ScCu2GaO4 [P-3m1], -0.8% uniaxial strain along [0001]
functional: PBEsol
remark: without LO-TO splitting
highest zone-center phonon frequency: 758 cm⁻¹

Cd3Ga2O6 [R3m]
functional: PBEsol
remark: without LO-TO splitting
highest zone-center phonon frequency: 564 cm⁻¹

CdI2-type hafnium(IV) sulfide
functional: LDA
remark: without LO-TO splitting
highest zone-center phonon frequency: 335 cm⁻¹
lab value: highest zone-centre phonon 336 cm⁻¹ (single crystal, Raman scattering)

HfSnO4 [P-4m2]
functional: PBEsol
remark: without LO-TO splitting
highest zone-center phonon frequency: 685 cm⁻¹